{"compound": "Ba4Zr5O14", "space_group": "Cmmm", "method": "DFT-HSE06", "calculated band gap [eV]": 4.49}
{"compound": "Li7YbBi3", "space_group": "I4mm", "method": "r2SCAN+rVV10", "K0 [GPa]": 31}
{"compound": "Gd4AsP2", "space_group": "C2/c", "method": "DFT-r2SCAN", "largest atom-resolved magnetic moment [Bohr magnetons]": 7.07, "spontaneous magnetization [T]": 0.00, "absolute spin polarisation at the Fermi level [%]": 3, "magnetic energy difference ΔE = E_other − EFM (lowest-energy other order) [meV per magnetic atom]": -21}
{"compound": "Al2Se3", "space_group": "Cc", "method": "DFT-r2SCAN", "K0 [GPa]": 33}
{"compound": "AcCuCl4", "space_group": "P-6", "method": "r2SCAN+rVV10", "crystallographic density Dx [g/cm3]": 4.64, "energy above the convex hull of competing phases [meV per atom]": 49, "cohesive energy [eV/atom]": 4.34}
{"compound": "PbSnSeS", "space_group": "Pmc21", "method": "DFT-HSE06", "calculated band gap [eV]": 0.85}
{"compound": "BaCaSb", "space_group": "Pnma", "method": "r2SCAN+rVV10", "calculated band gap [eV]": 0.00}
{"compound": "Sr2CdZrO5", "space_group": "Ima2", "method": "DFT-r2SCAN", "crystallographic density Dx [g/cm3]": 5.41, "energy above the convex hull of competing phases [meV per atom]": 46, "cohesive energy [eV/atom]": 5.62}
{"compound": "costibite CoSbS", "space_group": "Pmn21", "expt.": "volume 17.15 Å³/atom (diffraction)", "method": "DFT-r2SCAN", "volume [Å³ per atom]": 17.0}
{"compound": "CoMoN2", "space_group": "P63/mmc", "method": "DFT-r2SCAN", "volume [Å³ per atom]": 9.5}
{"compound": "SbN", "space_group": "Pnma", "method": "DFT-HSE06", "calculated minimum direct band gap [eV]": 1.73}
{"compound": "Lu3AuN", "space_group": "Pnma", "system": "treated as non-magnetic", "method": "DFT-r2SCAN", "formation energy from the elements [eV/atom]": -1.24}
{"compound": "YbO", "space_group": "Fm-3m", "expt.": "YbO (Fm-3m): band gap 0.25 eV (film, optical absorption)", "method": "DFT-HSE06", "calculated band gap [eV]": 0.93}
{"compound": "KYCo2O6", "space_group": "P4/mmm", "method": "DFT-r2SCAN", "crystallographic density Dx [g/cm3]": 5.43, "cohesive energy [eV/atom]": 4.96, "DOS at EF [per eV per atom]": 0.30}
{"compound": "TiTaB3", "space_group": "Cmcm", "method": "DFT-PBE", "volume [Å³ per atom]": 9.7}
{"compound": "rock salt AgBr", "space_group": "Fm-3m", "expt.": "density 6.47 g/cm³ (face centered cubic); AgBr (phase not stated): smallest direct gap 4.44 eV (4.2 K, exciton peak plus binding energy, optical absorption)", "method": "DFT-HSE06", "calculated minimum direct band gap [eV]": 3.70, "crystallographic density Dx [g/cm3]": 6.29, "energy above the convex hull of competing phases [meV per atom]": 35}
{"compound": "AgNiF3", "space_group": "Pm-3m", "method": "PBE+U", "largest atom-resolved magnetic moment [Bohr magnetons]": 1.75, "spontaneous magnetization [T]": 0.00, "magnetic energy difference ΔE = E_other − EFM (lowest-energy other order) [meV per magnetic atom]": -54}
{"compound": "NaMgF3", "space_group": "Cmcm", "method": "DFT-HSE06", "calculated minimum direct band gap [eV]": 9.36}
{"compound": "GaAl2CrO6", "space_group": "Cm", "method": "r2SCAN+U", "volume [Å³ per atom]": 9.9}
{"compound": "HgBr", "space_group": "I4/mmm", "expt.": "formation enthalpy -206.9 kJ/mol for Hg2Br2, or -0.5361 eV/atom (compiled standard thermodynamic table)", "method": "r2SCAN+D4", "formation energy from the elements [eV/atom]": -0.51}
{"compound": "Mg5Ni2Fe5O7", "space_group": "P4/mmm", "method": "DFT-r2SCAN", "calculated band gap [eV]": 0.00}
{"compound": "YScGe", "space_group": "P4/nmm", "method": "DFT-r2SCAN", "net magnetization [μB/atom]": 0.11}
{"compound": "MgBeH4", "space_group": "Cmcm", "method": "DFT-HSE06", "net magnetization [μB/atom]": 0.00}
{"compound": "MoAlB MAB phase", "space_group": "Cmcm", "expt.": "volume 11.61 Å³/atom (diffraction)", "method": "DFT-r2SCAN", "volume [Å³ per atom]": 11.6}
{"compound": "YOBr", "space_group": "P4/nmm", "system": "gap: HSE06", "method": "the Bethe-Salpeter equation (on r2SCAN's bands, from HSE06's gap)", "first optically allowed excitonic transition energy (using the HSE06 bandgap) [eV]": 5.42}
{"compound": "Li2SrCrO4", "space_group": "I-42m", "method": "r2SCAN+U", "formation energy from the elements [eV/atom]": -2.46}
{"compound": "CaPb2F6", "space_group": "P-3m1", "method": "DFT-HSE06", "calculated minimum direct band gap [eV]": 6.16, "crystallographic density Dx [g/cm3]": 6.43, "energy above the convex hull of competing phases [meV per atom]": 18}
{"compound": "Rb2MoCl4", "space_group": "I4/mmm", "method": "r2SCAN+rVV10", "net magnetization [μB/atom]": 0.00}
{"compound": "TiCrGe", "space_group": "P-62m", "method": "DFT-r2SCAN", "K0 [GPa]": 119}
{"compound": "Na2PdCl5", "space_group": "P-1", "system": "treated as non-magnetic", "method": "DFT-r2SCAN", "calculated band gap [eV]": 0.68}
{"compound": "Ba2FeSbO6", "space_group": "P4/mmm", "method": "DFT-r2SCAN", "formation energy from the elements [eV/atom]": -2.34}
{"compound": "Cu2BeSiTe4", "space_group": "I-4", "method": "r2SCAN+rVV10", "net magnetization [μB/atom]": 0.00}